Pb4SnSe3Te2 (space group No. 107), +2% biaxial strain in the (001) plane by sX-LDA => calculated smallest direct gap 0.578 eV
Lu2SSe2 (space group No. 71), -2% uniaxial strain along [001] by r²SCAN => longest distance from Lu to its first shell of neighbours 2.797 Å, mean transverse strain 0.291 %
Pb2GeO4 (space group No. 139) by MS0 => median energy of the optical transitions 6.125 eV
tetragonal BaWO4 by HSE06 => calculated smallest direct gap 6.379 eV
quaternary Heusler CrFeCoGe (space group No. 216), +1.6% biaxial strain in the (001) plane by LDA => magnetic moment 0.75 μB/atom [observed: unstrained CrFeCoGe (F-43m): saturation moment per atom 0.75 μB (polycrystal, 5 K, M(H) in a PPMS)]
LiScSeTe (space group No. 160) by PET-OMat-S+D3(BJ) (machine-learned potential) => volume 27.6 Å³/atom
VRuCoGa (space group No. 216) by SevenNet-l3i5 (machine-learned potential) => formation energy -0.38 eV/atom
C6N4 (space group No. 221) by r²SCAN (remark: doubtful: it includes the strain energy of another functional's geometry) => energy relative to the P21/c structure -260.3 meV/atom